{"compound": "monoclinic CaO₂", "space_group": "C2/c, #15", "system": "Y_Ca defect, doped with 12.5% yttrium", "method": "DFT (r2SCAN)", "computed widest DOS gap near the Fermi level EF [eV]": 1.476, "computed gap between the highest occupied and lowest unoccupied levels [eV]": 0.000}
{"compound": "orthorhombic Mg₃CdSn₂O₈", "space_group": "Imm2, #44", "method": "B1WC", "computed widest DOS gap near the Fermi level EF [eV]": 3.493, "computed gap between the highest occupied and lowest unoccupied levels [eV]": 3.493}
{"compound": "monoclinic H₂MnAsO₅", "space_group": "C2/c, #15", "system": "V_H⁰ defect, supercell of 36 atoms", "method": "CAM-B3LYP", "remark": "not the ground state", "computed widest DOS gap near the Fermi level EF [eV]": 6.224, "computed gap between the highest occupied and lowest unoccupied levels [eV]": 6.224, "total spin magnetic moment of the cell [μ_B]": 15, "largest atomic spin magnetic moment [μ_B]": 3.450}
{"compound": "triclinic Hg₂Sb₁₂Se₇Te₁₄", "space_group": "P1, #1", "system": "short dopant–dopant distance", "method": "HSE06+D3(BJ)", "computed widest DOS gap near the Fermi level EF [eV]": 0.616}
{"compound": "pyrite-type CdO₂", "system": "F_O defect, substituted fraction x = 1/16", "method": "hybrid DFT (HSE06)", "computed widest DOS gap near the Fermi level EF [eV]": 3.062, "computed gap between the highest occupied and lowest unoccupied levels [eV]": 0.000}
{"compound": "SnPtS3Se", "space_group": "Cm", "system": "Sb substituting for Se (next to 3 Sn), 1 in 6", "method": "HSE06+D3(BJ)", "computed widest DOS gap near the Fermi level EF [eV]": 0.722, "computed gap between the highest occupied and lowest unoccupied levels [eV]": 0.000}
{"compound": "MgB4", "space_group": "Pnma", "system": "Se substituting for B (5-fold site), 1 in 32", "method": "r²SCAN-L", "computed widest DOS gap near the Fermi level EF [eV]": 0.558, "computed gap between the highest occupied and lowest unoccupied levels [eV]": 0.000}
{"compound": "monoclinic Ca₅ZnO₆", "space_group": "C2/m, #12", "method": "hybrid DFT (HSE06)", "computed widest DOS gap near the Fermi level EF [eV]": 5.147, "computed gap between the highest occupied and lowest unoccupied levels [eV]": 5.147}
{"compound": "monoclinic Ga₃SiCN₃", "space_group": "Pm, #6", "system": "N_Ga⁰ defect (site 1 of 3), supercell of 32 atoms", "method": "DSH", "computed widest DOS gap near the Fermi level EF [eV]": 2.542, "computed gap between the highest occupied and lowest unoccupied levels [eV]": 2.542, "total spin magnetic moment of the cell [μ_B]": 2, "largest atomic spin magnetic moment [μ_B]": 0.771}
{"compound": "monoclinic In₃Al₂NP₄", "space_group": "Cm, #8", "system": "Liᵢ⁰ defect, supercell of 30 atoms", "method": "r²SCAN+D3(BJ)", "computed widest DOS gap near the Fermi level EF [eV]": 0.882, "computed gap between the highest occupied and lowest unoccupied levels [eV]": 0.000}
{"compound": "orthorhombic Sr₂CaWN₄", "space_group": "Pmn2₁, #31", "system": "Sr_Ca⁰ defect, supercell of 32 atoms", "method": "HISS", "computed widest DOS gap near the Fermi level EF [eV]": 3.647, "computed gap between the highest occupied and lowest unoccupied levels [eV]": 3.647}
{"compound": "In7P3As4", "space_group": "Imm2", "system": "neutral H interstitial, 28-atom cell", "method": "hybrid DFT (HSE06)", "computed widest DOS gap near the Fermi level EF [eV]": 0.703, "computed gap between the highest occupied and lowest unoccupied levels [eV]": 0.000}
{"compound": "SrWO4", "space_group": "C2/c", "system": "Hf substituting for Sr, 1 in 4", "method": "TPSSh", "computed widest DOS gap near the Fermi level EF [eV]": 3.432, "computed gap between the highest occupied and lowest unoccupied levels [eV]": 0.404}
{"compound": "SnTiO3", "system": "sheet", "method": "DFT-PBEsol", "computed widest DOS gap near the Fermi level EF [eV]": 2.211, "computed gap between the highest occupied and lowest unoccupied levels [eV]": 2.211}
{"compound": "hexagonal-diamond Ge", "space_group": "P63/mmc", "method": "vdW-DF3-opt1", "computed widest DOS gap near the Fermi level EF [eV]": 0.284, "computed gap between the highest occupied and lowest unoccupied levels [eV]": 0.284}
{"compound": "cubic Cs₂LiTlCl₆", "space_group": "Fm3̄m, #225", "system": "Pb_Li defect, substituted fraction x = 1/4", "method": "hybrid DFT (HSE06)", "remark": "doubtful", "computed widest DOS gap near the Fermi level EF [eV]": 2.294}
{"compound": "rhombohedral Ca₃CoMnO₆", "space_group": "R3̄c, #167", "method": "DFT-PBEsol", "remark": "doubtful: a reported test of magnetic order or of stability may not show what is said of it", "computed widest DOS gap near the Fermi level EF [eV]": 0.476, "computed gap between the highest occupied and lowest unoccupied levels [eV]": 0.000, "lab value": "Ca3CoMnO6 (R-3c): band gap = 1.73 eV (film, UV-visible absorption)"}
{"compound": "monoclinic Cs₂SrSn₂S₄", "space_group": "C2/m, #12", "system": "Tl_Sn defect, substituted fraction x = 1/6", "method": "hybrid DFT (HSE06)", "computed widest DOS gap near the Fermi level EF [eV]": 1.403, "computed gap between the highest occupied and lowest unoccupied levels [eV]": 0.000}
{"compound": "tetragonal Sr₃TiO₅", "space_group": "I4/mcm, #140", "system": "Zr_Ti defect, substituted fraction x = 1/4", "method": "hybrid DFT (HSE06)", "computed widest DOS gap near the Fermi level EF [eV]": 4.560, "computed gap between the highest occupied and lowest unoccupied levels [eV]": 4.560}
{"compound": "trigonal Zr₂Sn₂S₃Se₅", "space_group": "P3m1, #156", "system": "Sn_Se⁰ defect (site 5 of 5), supercell of 36 atoms", "method": "DFT (LDA)", "computed widest DOS gap near the Fermi level EF [eV]": 0.316, "computed gap between the highest occupied and lowest unoccupied levels [eV]": 0.000}
{"compound": "wurtz-kesterite Cu₂ZnSiS₄", "system": "Sb_Si defect, substituted fraction x = 1/4", "method": "DFT-PBEsol", "computed widest DOS gap near the Fermi level EF [eV]": 1.109, "computed gap between the highest occupied and lowest unoccupied levels [eV]": 0.000, "lab value": "undoped Cu2ZnSiS4 (orthorhombic, wurtzite-derived, Pmn21): band gap = 2.94 eV"}
{"compound": "tetragonal CdO", "space_group": "I4/mcm, #140", "system": "N_O defect, substituted fraction x = 1/16", "method": "hybrid DFT (HSE06)", "computed widest DOS gap near the Fermi level EF [eV]": 0.653, "computed gap between the highest occupied and lowest unoccupied levels [eV]": 0.000, "lab value": "undoped CdO (Fm-3m): optical gap = 2.1 eV (mostly optical gaps, may exceed electronic gap)"}
{"compound": "monoclinic Sb₂AsS₂", "space_group": "C2/m, #12", "method": "GW (G0W0 from r²SCAN)", "computed widest DOS gap near the Fermi level EF [eV]": 0.667, "computed gap between the highest occupied and lowest unoccupied levels [eV]": 0.667}
{"compound": "trigonal RbScHgBr₆", "space_group": "P312, #149", "system": "Hᵢ⁰ defect, supercell of 27 atoms", "method": "hybrid DFT (HSE06)", "remark": "doubtful: a missing or small moment may come from starting with too little spin, or none", "computed widest DOS gap near the Fermi level EF [eV]": 2.461, "computed gap between the highest occupied and lowest unoccupied levels [eV]": 0.000}